According to PBE, Cu2GaAlO4 (P-3m1) has a B0 of 159 GPa. At the PET-OMat-S (machine-learned potential) level, MnAgGe (I4/mmm) shows a B0 of 61 GPa. At the SevenNet-l3i5 (machine-learned potential) level, Y4AsO4Cl (C2/m) shows a B0 of 72 GPa. At the SevenNet-l3i5 (machine-learned potential) level, AlNbCo6 (P4/mmm) shows a B0 of 193 GPa. As measured, unstrained GaSb (zincblende, F-43m) has a bulk modulus of 57 GPa. According to r2SCAN, gallium antimonide (cell parameters taken from AlSb) has a B0 of 48 GPa. According to PBEsol, LaGa2 (P6/mmm) has a B0 of 74 GPa. At the r2SCAN level, CsKMgSe2 (P-4m2) shows a B0 of 26 GPa. According to PET-OMat-S (machine-learned potential), Li2ZnTiO4 (P-6m2) has a B0 of 113 GPa. According to PBE, half-Heusler LuNiBi has a B0 of 81 GPa. At the GFN1-xTB (tight binding) level, Sn2GeSi (R3m) shows a B0 of 49 GPa. At the MACE-MPA-0 (machine-learned potential) level, Cs2HfI6 (Fm-3m) shows a B0 of 6 GPa. At the PBEsol level, InGaAlSb3 (Cm) shows a B0 of 49 GPa. At the SevenNet-0 (machine-learned potential) level, In4AlP4Bi (Cm) shows a B0 of 49 GPa. Experimentally, Pt (Fm-3m) has a bulk modulus of 276 GPa (fcc). At the MS2 level, platinum shows a B0 of 299 GPa. According to SevenNet-0 (machine-learned potential), Tl2ClBr (P4/mmm) has a B0 of 18 GPa. According to SevenNet-l3i5 (machine-learned potential), tetragonal perovskite LiLaTi2O6 has a B0 of 178 GPa. Experimentally, TiN (Fm-3m) has a bulk modulus of 292 GPa. According to GFN1-xTB (tight binding), titanium nitride has a B0 of 237 GPa. At the SevenNet-l3i5 (machine-learned potential) level, ZrSi4C5 (I-4) shows a B0 of 187 GPa. In experiments on ZrGeO4 (I41/a), the bulk modulus is 238 GPa. At the SevenNet-l3i5+D3(BJ) (machine-learned potential) level, zirconium germanate (Cmmm) shows a B0 of 213 GPa. In the lab, NbP (I41md) shows a bulk modulus of 207 GPa (synchrotron XRD in a diamond anvil cell). According to r2SCAN, NbP (P-6m2) has a B0 of 192 GPa. At the PBEsol level, In2GaAlS6 (P-6m2) shows a B0 of 83 GPa. Measurements on CoSi (P213) find a bulk modulus of 207 GPa. At the PBE level, CsCl-type CoSi (Pm-3m) (remark: doubtful: the cell is unstable against strain in DFT) shows a B0 of 204 GPa. When YTe (phase not stated) is measured, the bulk modulus is 67 GPa. At the PBE level, yttrium monotelluride (P-6m2) shows a B0 of 60 GPa. At the PBEsol level, ScCuOTe (Pmm2) shows a B0 of 81 GPa.